First-principles data

According to GW (G₀W₀@PBEsol), Li₂TaSbO₆ (space group #83) has a calculated band gap of 3.3 eV.

At the GW (G₀W₀@PBEsol) level, t-ZrO₂ shows a calculated band gap of 5.6 eV. Experiment gives it a band gap of 5.8 eV (tetragonal).

According to HSE06@PBE, SeO2 (space group Pmc21) (+2% biaxial strain in the (001) plane, other dimensions held) (remark: doubtful: the step to a band edge, which was taken from another method's bands, may not hold here) has a calculated band gap of 4.8 eV.

According to DFT (LDA), ordered HfS₀.₅Se₀.₅Te (space group #156) (keeping the Mo₂SSeTe₂ lattice) has a calculated band gap of 0.0 eV.

According to DFT-PBE, Sr₂PbSnO₆ (space group #12) (+1.5% equibiaxial strain in (001)) has a calculated band gap of 0.8 eV.

According to DFT-r2SCAN, Na₂SrGeS₄ (space group #121) has a calculated band gap of 3.0 eV. As measured, Na2SrGeS4 (R3c) has a band gap of 3.8 eV (powder, optical absorption edge).

At the HSE06@PBE level, WTeO₆ (space group #148) (+3% equibiaxial strain in (0001)) shows a calculated band gap of 2.9 eV.

At the HSE06@PBE level, a nanosheet of GeS shows a calculated band gap of 1.9 eV.

At the PBE0 level, Ca₃P₂ (space group #164) (uniaxially strained by +1% along [11-20]) shows a calculated band gap of 2.1 eV.

At the DFT-PBE level, AlB2-type TiB₂ (applied [0001]–[1-100] shear of +2.25%) shows a calculated band gap of 0.0 eV. Measurements on unstrained TiB2 (P6/mmm) find a band gap of 0 eV (a metal, no gap).

According to DFT-PBEsol, MnFe₂PtNi₈ (space group #25) has a calculated band gap of 0.0 eV.

At the HSE06@PBE level, ordered Sn₀.₅Si₀.₅O₂ (space group #4) (+2% equibiaxial strain in (001)) shows a calculated band gap of 4.9 eV.

According to HSE06@PBE, ordered Zn₀.₅Cd₀.₅Ga₂O₄ (space group #216) (-1.5% equibiaxial strain in (001)) has a calculated band gap of 3.6 eV.

According to DFT-HSE06, SnWTe₄ (space group #187) has a calculated band gap of 0.0 eV.

According to DFT-r2SCAN, SiGe₅ (space group #119) has a calculated band gap of 0.7 eV.

At the DFT-PBEsol level, TiOsP (space group #189) (-3% equibiaxial strain in (10-10)) shows a calculated band gap of 0.0 eV. Experimentally, unstrained TiOsP (C22 (Fe2P type), P-62m) has a band gap of 0 eV (a metal, no gap).

At the DFT-HSE06 level, wurtzite ZnTe (space group P63mc) (at 4 GPa) shows a calculated band gap of 2.6 eV. Experimentally, ZnTe (P63mc) has a band gap of 2.3 eV (nanostructure, micro-photoluminescence of single nanowires at room temperature).

At the GFN1-xTB (tight binding) level, ordered WS₁.₅Se₀.₅ (space group #31) (remark: doubtful: it relaxed to a cell whose proportions differ from the given one's by over 8%) shows a calculated band gap of 1.7 eV.

According to LDA (VWN), NbMoS₃Se (space group #156) (under 6 GPa) has a calculated band gap of 0.0 eV.

At the DFT-PBEsol level, CoNi₃Si₈ (space group #47) (ε_biax = +2% in the (001) plane, all other strains zero) shows a calculated band gap of 0.0 eV.

According to HSE06@PBE, CaZnF₄ (space group #141) has a calculated band gap of 6.6 eV.

According to HSE06@PBE, Al3PAs2 (space group I-4m2) has a calculated band gap of 2.1 eV.

According to PBEsol+D3(BJ), HgF2 (space group Fm-3m) has a calculated band gap of 1.1 eV.

According to HSE06@PBE, t-HfO₂ (uniaxially strained by -2% along [001]) has a calculated band gap of 6.3 eV. In the lab, unstrained HfO2 (phase not stated) shows a band gap of 5.8 eV.